half-Heusler ZrNiGe [F-43m], +3% biaxial (001) strain at constant perpendicular cell length | DFT (PBEsol) | theoretical lowest direct band-gap energy E_dir: 0.922 eV
Ag2HgSnS2Te2 [C2] | r2SCANh | theoretical band gap: 0.58 eV
rubidium lithium tin chloride RbLiSnCl6 [P312], under 1 GPa | HSE06+BSE | ground-state direct-exciton binding energy: 1.836 eV | energy of the first bright exciton: 3.090 eV | BSE refractive index at 589 nm: 1.859
Mn2WCo3Pt3Ni3 [P-1] | MACE-MPA-0 (machine-learned potential) | shear sound speed (polycrystalline): 2.888 km/s | Debye temperature Θ_D from the average sound velocity: 407.5 K
intermetallic NiCu2Zn [P4/mmm] | HSE06 hybrid DFT | theoretical band gap: 0.00 eV
IrLiIn2 [Fm-3m] | DFT (PBEsol) | volume: 16.7 A^3/atom [experimental value: volume 16.88 Å³/atom (diffraction)]
indium gallium aluminum nitride In2GaAl2N5 [Imm2] | evGW@r2SCAN | theoretical lowest direct band-gap energy E_dir: 2.349 eV
cesium rubidium gallium fluoride Cs2RbGaF6 [C2/m] | WC (remark: doubtful: it includes the strain energy of another functional's geometry) | enthalpy of formation: -2.97 eV atom⁻¹
lithium vanadium selenide Li3VSe4 [P-43m] | DD-RSH-CAM | theoretical lowest direct band-gap energy E_dir: 4.190 eV
yttrium zirconium tin carbide YZrSnC [P63mc] | DFT (PBEsol) | stiffness matrix element C33: 208.3 GPa | stiffness matrix element C44: 69.03 GPa | Poisson's ratio (Voigt–Reuss–Hill average): 0.230 | longitudinal sound velocity v_l (polycrystalline): 5.582 km/s | shear sound speed (polycrystalline): 3.304 km/s | Debye temperature Θ_D from the average sound velocity: 405.7 K
Fr2NaGaClF5 [I4mm] | r2SCAN meta-GGA | volume: 20.0 A^3/atom
MgMnC2O6 [R-3], -1.5% biaxial strain in the (10-10) plane, other dimensions held | HSE06 hybrid DFT | max. atomic spin moment m_s: 4.478 μ_B | strain energy per atom: 3.656 meV atom⁻¹ | direction-averaged in-plane stress σ_ip (positive for tension): -4.105 GPa
perovskite GdScO3, +3% [100] uniaxial strain, lateral dimensions fixed | HSE06 hybrid DFT | theoretical band gap: 5.98 eV
Ga5PAs4 [I-4m2], +1.6% biaxial strain in the (001) plane | DD-RSH-CAM | theoretical lowest direct band-gap energy E_dir: 1.299 eV [experimental value: unstrained GaP0.2As0.8 (alloy, F-43m): band gap 1.65 eV (300 K, direct, electroreflectance)]
BeO [P42/mnm], at 10 GPa | WC | theoretical lowest direct band-gap energy E_dir: 7.351 eV [experimental value: BeO (P63mc) at ambient pressure: band gap 10.6 eV]
intermetallic AuPt3 [I4/mmm] | BEEF-vdW | density of states within about 0.2 eV of the Fermi energy: 1.486 states/eV per atom | average band velocity magnitude at E_F: 2.832 10⁵ m/s
intermetallic TaAu5 [C2/m], -1.5% (001) biaxial strain | EAM (force field) (remark: doubtful: it relaxed to a cell whose proportions differ from the given one's by over 8%) | lowest zone-center optical phonon frequency (negative if imaginary): 30.66 cm-1
CaBeAsH [P3m1] | MACE-MPA-0 (machine-learned potential) | lowest zone-center optical phonon frequency (negative if imaginary): 164.0 cm-1
intermetallic PdSn2 [Fm-3m] | PET-OMAD-S (machine-learned potential) | G_H: 14.29 GPa | polycrystalline Young's modulus (Hill): 40.66 GPa | stiffness matrix element C11: 115.8 GPa | stiffness matrix element C12: 73.11 GPa | stiffness matrix element C44: 10.88 GPa | highest phonon frequency at q = 0 for the cell used in the calculation: 161.7 cm-1
V4CN3 [P2/m], in the Nb4CN3 lattice | DFT (PBEsol) (remark: doubtful) | λ_ep: 0.896 | average distance an electron travels between collisions at 300 K: 1.460 nm
SrCaSn2O6 [Pmc21], on the lattice of SrCaPb2O6 | r2SCAN meta-GGA | static ε_r: 25.9
LiMgLaPd2 [I-4m2], -0.8% uniaxial strain along [100] | HSE06 hybrid DFT | volume: 20.6 A^3/atom
TaCrC [P3m1] | PBEsol+DMFT | largest paramagnetic-state d-shell local moment at long times: 0.218 μ_B | largest instantaneous d-shell magnetic moment: 1.940 μ_B | mass enhancement m*/m: 1.231
SrClBr [R-3m], +1% biaxial (11-20) strain at constant perpendicular cell length | r2SCAN+D3(BJ)-ATM | ⟨ε_∞⟩: 2.901 | direction-averaged n(0): 1.703